First-principles data

compound	space group	case	method	remark	result	observed
CdZrN2	I4_1/amd, no. 141	+1.5% uniaxial strain along [001]	HSE06	-	calculated smallest direct gap 2.598 eV; energy relative to the unstrained cell 0.956 meV/atom; uniaxial stress, positive in tension 1.699 GPa	-
C4I2F6Te	C2/c	-	rVV10	without LO-TO splitting	highest zone-center phonon 1693 cm⁻¹	-
wurtzite zinc(II) sulfide	P6_3mc, no. 186	-	Stillinger-Weber (force field)	-	shear modulus (Hill average) 22.23 GPa; Young's modulus (Hill average) 61.01 GPa; elastic constant C11 111.0 GPa; elastic constant C12 64.78 GPa; elastic constant C13 63.19 GPa; elastic constant C33 111.5 GPa	shear modulus 33.3 GPa (single crystal), Young's modulus 87.3 GPa (single crystal), C11 122 GPa (single crystal, ultrasonic), C12 66.3 GPa, C13 45 GPa (wurtzite (2H), single crystal, 298 K), C33 138 GPa (single crystal, ultrasonic)
silver aluminum diselenide	P-4m2, no. 115	-	HSEsol	-	calculated smallest direct gap 1.707 eV; median energy of the optical transitions 6.369 eV	AgAlSe2 (chalcopyrite, I-42d): band gap 2.55 eV
ZrPt4S7Se3	P3m1, no. 156	-	r2SCAN+rVV10	-	formation energy -0.73 eV per atom	-
ordered WS1.5Se0.5	Cm, no. 8	+1.2% biaxial strain in the (100) plane	r2SCAN+D3(BJ)	-	hole mass (harmonic mean over directions) 0.644 m_e; energy relative to the unstrained cell 4.612 meV/atom; mean in-plane stress, positive in tension 3.337 GPa	-
tetragonal AGS	-	+1.6% biaxial strain in the (110) plane, other dimensions held	PET-OMat-S (machine-learned potential)	-	energy relative to the unstrained cell 4.611 meV/atom; mean in-plane stress, positive in tension 2.018 GPa	-
Pb7S5Se2	R-3m, no. 166	at 4 GPa	r2SCAN	-	calculated band gap 0.42 eV	-
Ir6GaAl5	Cmmm, no. 65	-	r2SCAN	-	volume 13.5 Å³ per atom	-
Ti2MoAl3	Cmmm, no. 65	-	r2SCAN	-	density of states within about 0.2 eV of the Fermi level 0.662 states/eV per atom	-
PdAu5Ag4	Cmmm, no. 65	-	PBEsol	-	formation energy -0.06 eV per atom	-
PbHfO3	P4mm	-	PBEsol	-	calculated smallest direct gap 2.579 eV	PbHfO3 (perovskite, Pbam): band gap 3.4 eV (optical measurement)
CsVN2	Fd-3m, no. 227	-1% uniaxial strain along [110]	r2SCAN	-	energy relative to the unstrained cell 0.830 meV/atom; uniaxial stress, positive in tension -1.377 GPa	-
CrV2NbN4	C2/m, no. 12	-	OFR2	-	calculated band gap 0.00 eV	-
RhNi2Cu2Al5	P4mm	+0.5% biaxial strain in the (001) plane	r2SCAN	-	strain normal to the (001) plane -0.643 %	-
La2Ni2Au	Cmmm, no. 65	-2.4% biaxial strain in the (001) plane	GAM	-	volume 22.6 Å³ per atom	-